Computed values

Within DFT-LDA, Pt5Co (Cmmm, No. 65) is found to have an average DOS within approximately ±0.2 eV of the Fermi level of 1.392 states/eV per atom, a spin polarization ratio near the Fermi energy of -31.47 % and a largest on-site spin moment of 1.975 μB.
Within DFT (PBEsol), AlGa2InAs4 (I-4, No. 82) is found to have a hole effective mass (harmonic mean over directions) of 0.091 m0, a modulus of rigidity (Hill average) of 37.09 GPa, a Hill Young's modulus E_H of 93.80 GPa, an elastic stiffness constant C11 of 100.7 GPa and an elastic stiffness constant C12 of 49.55 GPa.
Lu2CCl2 (R-3m) (+2% uniaxial strain along [1-100]) was studied in r2SCAN+D3(BJ), where its a-axis length equals 3.637 Å, its lattice parameter c equals 26.95 Å, its ρ_calc equals 7.071 g/cc, its average nearest-neighbor distance equals 2.542 Å, its shortest C–X distance (X in the first shell) equals 2.439 Å and its longest C bond length in the first coordination shell equals 2.480 Å. Experimentally, unstrained Lu2CCl2 (3-layer polytype, R-3m) has a = 3.602, c = 27.16 Å (X-ray diffraction).
SrLi2Na2P2 (R-3m, No. 166) was studied in DFT (PBEsol), where its m_e* equals 0.39 m0.
Within r2SCAN meta-GGA, CsGeN (P4/nmm, No. 129) is found to have a volume per atom of 34 Å3/atom.
Within PBEsol+DMFT, NiPtZr3Hf3 (R3, No. 146) is found to have a largest persistent d-electron local moment in the paramagnet of 0.054 μB, a largest instantaneous d-shell moment m_inst of 1.075 μB and a quasiparticle mass enhancement 1/Z of 1.030.
Within r2SCAN meta-GGA, SnMg6SiNF (F-43m, No. 216) is found to have a longitudinal acoustic velocity (polycrystalline average) of 6.325 km/s, a shear sound speed (polycrystalline) of 3.735 km/s and a Debye temperature derived from elastic moduli of 484.9 K.
Be2Mg3Se4Te (R3m, No. 160) was studied in HISS, where its calculated band-gap energy equals 2.4 eV.
GaTi5 (Cmmm, No. 65) was studied in MACE-MPA-0 (machine-learned potential), where its volume per atom equals 17 Å3/atom.
Cr2YSi2 (I4/mmm, No. 139) was studied in mBEEF, where its average DOS within approximately ±0.2 eV of the Fermi level equals 0.400 states/eV per atom and its largest on-site spin moment equals 3.265 μB.
Within rVV10, C14H12N2O4 (P-1, No. 2) (remark: doubtful) is found to have a hole effective mass (harmonic mean over directions) of 3.977 m0.
Within WC, Be2CdMgTe4 (P3m1, No. 156) is found to have a calculated band-gap energy of 1.5 eV.